First-principles data

Task: estimate the r2SCAN result for trigonal YSnSbO6 [P-31m, #162].
Answer: volume 13.3 Å³/atom

Q: What does r2SCAN give for cubic Ti3AlIr4Co16 [P-43m, #215] (remark: doubtful)?
A: The volume is 12.1 Å³/atom.

Task: estimate the r2SCAN result for tetragonal RbMnSe2 [I-4m2, #119].
Answer: volume 28.4 Å³/atom

Task: estimate the r²SCAN+D3(BJ) result for tetragonal Mg2Zr2Zn [I4/mmm, #139].
Answer: volume 20.1 Å³/atom

Task: estimate the MACE-MPA-0 (machine-learned potential) result for CoSi [Pnma].
Answer: volume 11.6 Å³/atom

Task: estimate the PBEsol result for monoclinic Ta2Nb9 [C2/m, #12].
Answer: volume 17.5 Å³/atom

Task: estimate the PET-MAD-S 1.6 (machine-learned potential) result for tetragonal In4SbSe3 [I4/mmm, #139].
Answer: volume 25.8 Å³/atom

Task: estimate the PBEsol result for cubic Zn6SnO8 [Fm-3m, #225].
Answer: volume 10.7 Å³/atom

Q: What does PET-MAD-S 1.6 (machine-learned potential) give for hexagonal ordered YAs0.5Sb0.5 [P63/mmc, #194]?
A: The volume is 27.6 Å³/atom.

Task: estimate the PET-OMat-S (machine-learned potential) result for monoclinic Mg2La8In [C2/m, #12].
Answer: volume 34.3 Å³/atom

Task: estimate the PBEsol result for rhombohedral Zr3O2 [R-3c, #167].
Answer: volume 14.0 Å³/atom

Task: estimate the r2SCAN result for monoclinic Ba3Pd3Cu [C2/m, #12].
Answer: volume 28.1 Å³/atom

Q: What does SOGGA give for ZrTiTe3 [P21/m]?
A: The volume is 24.7 Å³/atom.

Task: estimate the r²SCAN-L result for monoclinic BaSrSH2 [C2/m, #12].
Answer: volume 23.1 Å³/atom

Q: What does HSE06 give for monoclinic Li3Al2GaS6 [Cm, #8]?
A: The volume is 17.3 Å³/atom.

Q: What does r2SCAN give for orthorhombic indium vanadate (InVO4) [Cmcm, #63]?
A: The volume is 13.6 Å³/atom.
When it is measured, the volume is 13.53 Å³/atom (diffraction).